Computed values

Q: What does rVV10 give for VZr3Se8 (space group R-3m)?
A: The density of states within about 0.4 eV of the Fermi level is 0.407 states/eV per atom, the spin polarisation near the Fermi level is 64.85 % and the largest spin moment on one atom is 1.264 μB.

Q: What does PBEsol give for Co8Al (space group I4/mmm)?
A: The lowest optical phonon at the zone centre (negative if imaginary) is 169.3 cm⁻¹.

Task: estimate the PBEsol result for SnAuU (space group P63/mmc).
Answer: volume 21.0 Å³/atom

Q: What does PBEsol give for a (110)-oriented film of CuGd (thickness: approx. 12 Å)?
A: The lattice constant a is 3.445 Å, the lattice constant b is 4.873 Å, the mean distance to the nearest neighbour is 2.869 Å and the height between the outermost atoms is 9.868 Å.

Q: What does HSE06 give for a neutral Pd antisite on the Nb site (next to 9 Nb and 5 Pd) in Pd2Nb5 (space group I4/mmm) (Nb-rich limit, 35-atom supercell) (remark: doubtful: it includes the strain energy of another functional's geometry)?
A: The formation energy is 1.25 eV.

Q: What does PBEsol+DMFT give for a Pt-on-Au substitution (next to 4 Al, 1 Au and 5 Mn) in AlAu3Mn2 (space group P4mm) (1-in-12 replacement)?
A: The largest lasting moment of a d shell in the paramagnet is 3.876 μB and the largest instantaneous moment of a d shell is 3.961 μB.

Task: estimate the HSE06 result for a H-on-O substitution in Gd2O3 (space group Ia-3) (1-in-24 replacement).
Answer: calculated widest gap near the Fermi level 3.892 eV, calculated gap between filled and empty levels 1.057 eV, net spin moment of the cell 111 μB and largest spin moment on one atom 6.934 μB
When undoped Gd2O3 (Ia-3) is measured, the band gap is 5.2 eV.

Q: What does PBEsol give for an Ag-on-Co substitution in fct PtCo (1-in-16 replacement)?
A: The lattice constant a is 2.667 Å, the lattice constant c is 3.697 Å, the mean distance from the doped site to its 12 nearest neighbours is 2.715 Å and the change in volume per atom is 1.477 %.

Task: estimate the PBEsol result for a P-on-As substitution in lautite (CuAsS) (1-in-16 replacement).
Answer: density of states within about 0.4 eV of the Fermi level 0.107 states/eV per atom

Task: estimate the r2SCAN+SOC result for a Ga-on-Al substitution in AlIr3V2 (space group P4/mmm) (1-in-4 replacement).
Answer: density of states within about 0.4 eV of the Fermi level 0.761 states/eV per atom

Task: estimate the HISS result for Zr substituting for Ca (18-fold site) in Ca3Au9Sn2 (space group C2/m) (1 in 6).
Answer: density of states within about 0.4 eV of the Fermi level 0.346 states/eV per atom

Q: What does PET-OMat-S (machine-learned potential) give for Ag substituting for Pd (next to 2 Mn, 2 Ni and 8 Pd) in MnPd6Ni (space group P4/mmm) (1 in 24)?
A: The substitution energy is 0.25 eV.

Q: What does r2SCAN give for a Ti-on-Zr substitution in Zr2Hf3C2N3 (space group C2/m) (1-in-6 replacement)?
A: The lattice constant a is 5.617 Å, the lattice constant b is 3.241 Å, the lattice constant c is 13.32 Å, the mean distance from the doped site to its 6 nearest neighbours is 2.244 Å and the change in volume per atom is -1.243 %.

Q: What does r2SCAN+D3(BJ)-ATM give for a neutral Cl vacancy defect (1-fold site) in TaCl3Br (space group Immm) (30-atom cell, μ_i = μ_i(pure element)) (remark: doubtful: it includes the strain energy of another functional's geometry)?
A: The formation energy is 3.01 eV.

Q: What does MACE-MPA-0 (machine-learned potential) give for Fe5Zn (space group Cmmm)?
A: The shear modulus (Hill average) is 69.63 GPa, the Young's modulus (Hill average) is 184.1 GPa, the Poisson's ratio (Hill average) is 0.322, the longitudinal speed of sound in a polycrystal is 5.809 km/s, the transverse speed of sound in a polycrystal is 2.977 km/s and the elastic Debye temperature is 432.0 K.

Q: What does HISS give for Zr2YCa3N6 (010) (space group C2/m) (5.0 Å thick)?
A: The density of states within about 0.2 eV of the Fermi level is 0.288 states/eV per atom.

Q: What does HSE06+D3(BJ) give for a free-standing 2D crystal of Mn2PbBr6 (space group C2/m) (thickness of 2 layers) (remark: doubtful)?
A: The hole mass (harmonic mean over directions) is 2.528 m_e.

Q: What does PBEsol give for Pt substituting for Co (next to 6 Sc and 3 Zn) in ScCoZn (space group P31m) (1 in 9)?
A: The substitution energy is -1.78 eV.

Task: estimate the PBEsol result for orthorhombic InS.
Answer: volume 23.1 Å³/atom
Experimentally, it has a volume of 23.29 Å³/atom (diffraction).

Q: What does r2SCAN give for a Zn-on-Ni substitution (site 1 of 2) in T′-Ni3La4O8 (1-in-6 replacement) (remark: doubtful: the cells may be in different spin or electronic states, so their differences needn't come from the stated change)?
A: The substitution energy is -1.40 eV.

Q: What does MS-B86bl give for Ir5TiSc4 (110) (space group P4/mmm) (8.7 Å thick)?
A: The density of states within about 0.2 eV of the Fermi level is 0.696 states/eV per atom.

Task: estimate the r2SCAN result for a neutral H interstitial in Nb14MoIn (space group P4/mmm) (32-atom cell).
Answer: largest shift of a host atom 0.068 Å

Task: estimate the r2SCAN result for a neutral interstitial H atom in ZnMo3 (space group Pm-3n) (32-atom supercell).
Answer: largest shift of a host atom 0.058 Å

Task: estimate the PBEsol result for Hf2Te (100) (space group C2/m) (7.5 Å thick).
Answer: density of states within about 0.2 eV of the Fermi level 0.902 states/eV per atom